{"formula": "CoAuSn8", "sg": "C222", "case": "-3% uniaxial strain along [100]", "xc": "GGA-PBEsol", "longest distance from Sn to its first shell of neighbours [Å]": 3.227, "mean transverse strain [%]": 0.908}
{"formula": "PbSnO2S", "sg": "P4/mmm, #123", "xc": "GGA-PBEsol", "volume [Å³ per atom]": 17}
{"formula": "Si3GeSn2", "sg": "I-4m2", "xc": "HSE06@PBE", "theoretical smallest direct gap [eV]": 0.806}
{"formula": "NaOsCa2O6", "sg": "Fm-3m", "xc": "r²SCAN", "density of states within about 0.2 eV of the Fermi level [states/eV per atom]": 0.327, "spin polarisation near the Fermi level [%]": 91.17, "largest spin moment on one atom [μB]": 0.443}
{"formula": "CoNiSi4", "sg": "R-3m, #166", "case": "-2% biaxial strain in the (10-10) plane", "xc": "GGA-PBEsol", "strain normal to the (10-10) plane [%]": 1.712}
{"formula": "WReO6", "sg": "P4/mmm, #123", "xc": "revTPSS", "density of states at the Fermi level [states/eV per atom]": 0.165}
{"formula": "tin", "sg": "P63/mmc, #194", "xc": "SCAN", "remark": "doubtful", "density of states within about 0.2 eV of the Fermi level [states/eV per atom]": 0.049}
{"formula": "MgCdTe2", "sg": "P-4m2, #115", "xc": "GGA-PBEsol", "static dielectric constant": 10}
{"formula": "GaIn3PAs3", "sg": "Amm2, #38", "xc": "GGA-PBE", "formation energy [eV per atom]": -0.3}
{"formula": "In3BP4", "sg": "P-43m, #215", "xc": "GFN1-xTB (tight binding)", "remark": "without LO-TO splitting", "highest zone-center phonon frequency [cm⁻¹]": 484}
{"formula": "ScInN2", "sg": "R-3m", "case": "-0.75% uniaxial strain along [0001]", "xc": "GGA-PBE", "remark": "without LO-TO splitting", "highest zone-center phonon frequency [cm⁻¹]": 568}
{"formula": "Al3V3N8", "sg": "P-6, #174", "xc": "PET-OMat-S (machine-learned potential)", "lowest optical phonon at the zone centre (negative if imaginary) [cm⁻¹]": 82.58}
{"formula": "Hg8STe7", "sg": "Pmmm, #47", "xc": "GGA-PBEsol", "density of states within about 0.4 eV of the Fermi level [states/eV per atom]": 0.476}
{"formula": "Ga2In3AlN6", "sg": "Pmm2, #25", "case": "at 4 GPa", "xc": "GGA-PBEsol", "remark": "doubtful: the gap is so narrow that the bands may be inverted", "mean electron effective mass [electron masses]": 0.25}
{"formula": "TiNb3Ru8", "sg": "P-4m2", "xc": "GGA-PBE", "density of states within about 0.4 eV of the Fermi level [states/eV per atom]": 1.215}
{"formula": "ScAlSe3", "sg": "P63/mmc, #194", "xc": "LDA", "remark": "doubtful: it includes the strain energy of another functional's geometry", "formation energy [eV per atom]": -1.2}
{"formula": "Fe3Co4PtNi4", "sg": "Pmm2, #25", "xc": "EAM (force field)", "lowest optical phonon at the zone centre (negative if imaginary) [cm⁻¹]": 85.26}
{"formula": "Cd2MgS2Se", "sg": "Imm2, #44", "xc": "GGA-PBE", "volume [Å³ per atom]": 26}
{"formula": "alpha-Bi2SeO5", "case": "-4.5% biaxial strain in the (100) plane", "xc": "PET-OMat-S+D3(BJ) (machine-learned potential)", "volume [Å³ per atom]": 15, "experiment": "unstrained Bi2SeO5 (Aem2): volume 15.91 Å³/atom (293 K, diffraction)"}
{"formula": "WC", "sg": "P63mc", "case": "+1% biaxial strain in the (0001) plane", "xc": "GGA-PBEsol", "energy relative to the unstrained cell [meV/atom]": 1.298, "mean in-plane stress, positive in tension [GPa]": 1.894}
{"formula": "Sr2TiZrO6", "sg": "P4/mmm, #123", "xc": "SevenNet-0 (machine-learned potential)", "formation energy [eV per atom]": -3.2}
{"formula": "Sc2Ni2SnTe", "sg": "R3m, #160", "case": "at 9 GPa", "xc": "GGA-PBE", "theoretical band gap [eV]": 0.2}
{"formula": "KSrCO3F", "sg": "P-6m2, #187", "case": "+4.5% uniaxial strain along [0001], other dimensions held", "xc": "r²SCAN", "energy relative to the unstrained cell [meV/atom]": 9.288, "uniaxial stress, positive in tension [GPa]": 3.787}
{"formula": "TiScO3", "sg": "R3c, #161", "xc": "r2SCAN+rVV10", "density of states within about 0.2 eV of the Fermi level [states/eV per atom]": 0.241, "spin polarisation near the Fermi level [%]": 97.58, "largest spin moment on one atom [μB]": 0.800}